First-principles data

When perovskite EuMnO₃ is calculated with r2SCAN+D3, the Eu spin magnetic moment ms is 6.28 Bohr magnetons and the Mn spin magnetic moment ms is 3.03 Bohr magnetons.
We ran HSE06+D3 on ReO3-type ScF₃ and found that its second-order elastic constant C33 is 262 GPa, its second-order elastic constant C44 is 18.8 GPa and its second-order elastic constant C66 is 18.8 GPa.
We ran DFT-PBEsol on L21 Ni₂VGa and found that its a is 5.727 Å. Experiment gives it a = 5.806 Å (diffraction).
We ran HLE17 on scheelite-type BaWO₄ (I4₁/a, no. 88) (on the r2SCAN structure) and found that its computed Eg is 4.89 eV.
We ran RPBE on perovskite KCuF₃ (I4/mcm, no. 140) and found that its volume is 15.9 Å3/atom. As measured, it has a volume of 13.49 Å³/atom (diffraction).
We ran revPBE on Ba2HgS5 (Pnma) and found that its heat of formation is -1.09 eV/atom.
When triclinic I5 Nb1 (P-1, no. 2) is calculated with DFT (r2SCAN), the computed Eg is 1.02 eV. When I5 Nb1 (phase not stated) is measured, the band gap is 1.0 eV.
We ran optB88-vdW on A15 V₃Ga and found that its a is 4.768 Å. As measured, it has a = 4.82 Å (powder).
When pyrochlore Y₂Ti₂O₇ is calculated with DFT (LDA), the rigidity modulus μ of the isotropic aggregate is 113 GPa, the Young's modulus (isotropic average) is 288 GPa, the Poisson coefficient ν in the isotropic approximation is 0.276, the second-order elastic constant C11 is 372 GPa, the second-order elastic constant C12 is 135 GPa and the second-order elastic constant C13 is 135 GPa. Experiment gives Y2Ti2O7 (Fd-3m) a C11 of 329.5 GPa (single crystal, resonant ultrasound spectroscopy).
We ran revPBE+D3 on rocksalt RbF (Fm-3m, no. 225) (remark: of the electrons alone, at long wavelengths) and found that its refractive index (RI) is 1.43 and its optical anisotropy Δn is 0.000. When it is measured, the refractive index is 1.396 (at 589 nm, 298 K).
When monoclinic Bi2 Mo1 O6 (P2₁/c, no. 14) is calculated with hybrid DFT (HSE06), the computed minimum vertical gap between the valence and conduction bands is 4.07 eV.
When cubic Rh (Fm-3m, no. 225) is calculated with PET-OMAD, Reuss's bound at 300 K, on a structure that the potential relaxed and DFT didn't, the bulk modulus B is 286 GPa. In the lab, it shows a bulk modulus of 280 GPa (fcc, 298 K, annealed).